Computed values

aurivilliusite (Hg<sub>2</sub>OI) by r2SCAN meta-GGA → mean atomic volume 26.1 Å3/atom; vs expt.: volume 25.21 Å³/atom (diffraction)
K<sub>7</sub>Ca<sub>8</sub>PbBi<sub>8</sub>Cl<sub>48</sub> in P-1, triclinic by HSEsol → mean atomic volume 32.1 Å3/atom
silver zinc phosphate (AgZnPO<sub>4</sub>) in P6<sub>3</sub>, hexagonal by HSE06 hybrid DFT → computed bandgap 3.76 eV
ZnHfO<sub>3</sub> in R-3c, rhombohedral by r2SCAN meta-GGA → magnetization M 0.00 μB per atom